Simulation summary

Q: What does r2SCAN give for TlAg2O3 (C2/m)?
A: The magnetic moment is 0.00 μB/atom.

Q: What does r2SCAN+U give for Sr2CoRuO6 (C2/m)?
A: The magnetic moment is 0.00 μB/atom.

Q: What does r2SCAN give for LaIr3Be2 (P6/mmm)?
A: The magnetic moment is 0.00 μB/atom.

Q: What does r2SCAN give for MgAlO(PO4) (C2/c)?
A: The magnetic moment is 0.00 μB/atom.

Task: estimate the r2SCAN result for AlSiCN (Pmc21).
Answer: magnetic moment 0.00 μB/atom

Q: What does r2SCAN+rVV10 give for KBaPtAs (Pnma)?
A: The magnetic moment is 0.00 μB/atom.

Task: estimate the r2SCAN result for PbZn2O4 (Fd-3m).
Answer: magnetic moment 0.00 μB/atom

Task: estimate the r2SCAN result for Na5NiO2(CO3) (Pmm2).
Answer: magnetic moment 0.00 μB/atom

Task: estimate the r2SCAN+U result for Fe2V2MoO11 (P3).
Answer: magnetic moment 0.00 μB/atom

Q: What does r2SCAN give for CaCd2Fe(SO4)4 (Pm) (remark: the magnetic order is undecided)?
A: The magnetic moment is 0.17 μB/atom.

Q: What does PBE give for BPO4 (Cc)?
A: The magnetic moment is 0.00 μB/atom.

Task: estimate the r2SCAN+U result for CsFeF4 (I41/a).
Answer: magnetic moment 0.00 μB/atom

Q: What does r2SCAN give for BaCd2P2 (P63/mmc)?
A: The magnetic moment is 0.00 μB/atom.

Task: estimate the PBE result for dolomite-type MnSn(BO3)2.
Answer: magnetic moment 0.00 μB/atom
Experiment gives it a saturation moment per atom of 0.502 μB (powder, in a saturating field, 1.8 K, saturation magnetization in fields up to 14 T).

Task: estimate the r2SCAN result for hexagonal Laves phase ZrV2.
Answer: magnetic moment 0.34 μB/atom

Q: What does r2SCAN+U give for Ca2MoO4 (C2/m)?
A: The magnetic moment is 0.00 μB/atom.